Simulation summary

rhombohedral AlCoGaSc4Zn (R3m) | rev-vdW-DF2 | magnetic moment per atom 0.08 μB/atom
C12H8N2O4 (P-1) | HSEsol (remark: doubtful) | hole effective mass mh* harmonically averaged over directions 3.501 m_0
tetragonal dimanganese nitride (P4_2/mnm) | PET-OMat-S (machine-learned potential) | ΔHf -0.34 eV atom⁻¹
monoclinic Ag2HgSSiTe3 (Cm) | LDA | ΔHf -0.10 eV atom⁻¹
VCuCd2 (P4/mmm), on the lattice of VCuGa2 | r2SCAN (remark: doubtful: a control may not isolate what it is meant to, or may not be quite as described) | C44 159.6 GPa
orthorhombic CdHg3S2Se2 (Cmm2) | Stillinger-Weber (force field) | frequency of the lowest Γ-point optical mode (negative values denote imaginary frequencies) 69.36 cm-1
LaPt4Si (Cmmm) | PBEsol | atomic volume 17.7 Å3/atom
Hf2RuPdP2 (I-42d) | PBEsol | atomic volume 17.3 Å3/atom
orthorhombic Cd3MnS3Se (Amm2), under biaxial strain of +2% in the (001) plane | MACE-MPA-0 (machine-learned potential) | energy relative to the unstrained structure 2.381 meV per atom | mean biaxial stress (tension positive) 0.726 GPa
orthorhombic carbon dioxide (Pbcn) | HSE06+D3 (remark: doubtful: two programs disagree under rVV10) | atomic volume 15.7 Å3/atom; vs observed: CO2 (Pa-3): volume 14.82 Å³/atom (150 K, diffraction)
tetragonal beryllium cadmium tin oxide BeCdSnO4 (I-4) | SevenNet-0+D3(BJ) (machine-learned potential) | C44 33.43 GPa | Poisson's ratio (Voigt–Reuss–Hill average) 0.325 | longitudinal wave speed cL in a polycrystal 4.781 km s⁻¹ | speed of sound (shear waves, polycrystal) 2.434 km s⁻¹ | Debye temperature derived from elastic moduli 340.3 K
Sc4SnSb2Se (I-42m) | SCAN+rVV10 (remark: doubtful) | effective mass of electrons 1.98 m_0